Task: estimate the PBEsol result for Al$_{6}$PtSi$_{2}$ [P$\bar{6}$2m, #189].
Answer: bulk modulus 105 GPa

Task: estimate the revM11 result for BaH$_{3}$Sn$_{3}$Sr$_{2}$Tl$_{3}$ [R3, #146] (remark: doubtful).
Answer: computed smallest direct gap 3.465 eV

Q: What does CHGNet 0.3.0 (machine-learned potential) give for CuInSSe [I2$_{1}$2$_{1}$2$_{1}$, #24] (-2.25% [001] uniaxial strain, lateral dimensions fixed) (remark: without LO-TO splitting)?
A: The top optical phonon is 238 cm⁻¹.

Q: What does HSE06 give for CaGa$_{3}$Zn$_{2}$ [P6/mmm, #191]?
A: The volume is 19.4 Å³ per atom.

Q: What does GW (G₀W₀@HSE06) give for GaN$_{2}$Sc [P$\bar{3}$m1, #164]?
A: The computed smallest direct gap is 2.216 eV.

Q: What does PBEsol give for Al$_{2}$TiZn [I4/mmm, #139]?
A: The energy of formation is -0.25 eV per atom.
When Al2TiZn (alloy, Pm-3m) is measured, the formation enthalpy is -140 kJ/mol (300 K, direct drop calorimetry).

Q: What does HSE06+D3 give for CuC$_{2}$NH$_{2}$Br [P$\bar{1}$, #2]?
A: The volume is 13.9 Å³ per atom.
Experiment gives it a volume of 13.89 Å³/atom (120 K, diffraction).

Task: estimate the PBEsol result for CaLa$_{2}$Ru [R$\bar{3}$m, #166].
Answer: elastic Debye temperature 154.9 K

Q: What does PBEsol give for α-O$_{4}$Sr$_{2}$V?
A: The net moment is 0.12 μB per atom.

Task: estimate the PBEsol result for Sr2Li2HfSe5 [C2/m].
Answer: lowest optical phonon at the zone centre (negative if imaginary) 33.27 cm⁻¹

Task: estimate the HSE06 result for Zn2SnS4 [I-42m].
Answer: density 3.897 g/cm³, mean distance to the nearest neighbour 2.365 Å, lattice constant a 5.484 Å, lattice constant c 10.71 Å and mean distance from S to its 3 nearest neighbours 2.373 Å

Task: estimate the AM05 result for NbNi$_{2}$Zn$_{3}$ [P4/mmm, #123].
Answer: density of states within about 0.2 eV of the Fermi level 0.506 states/eV per atom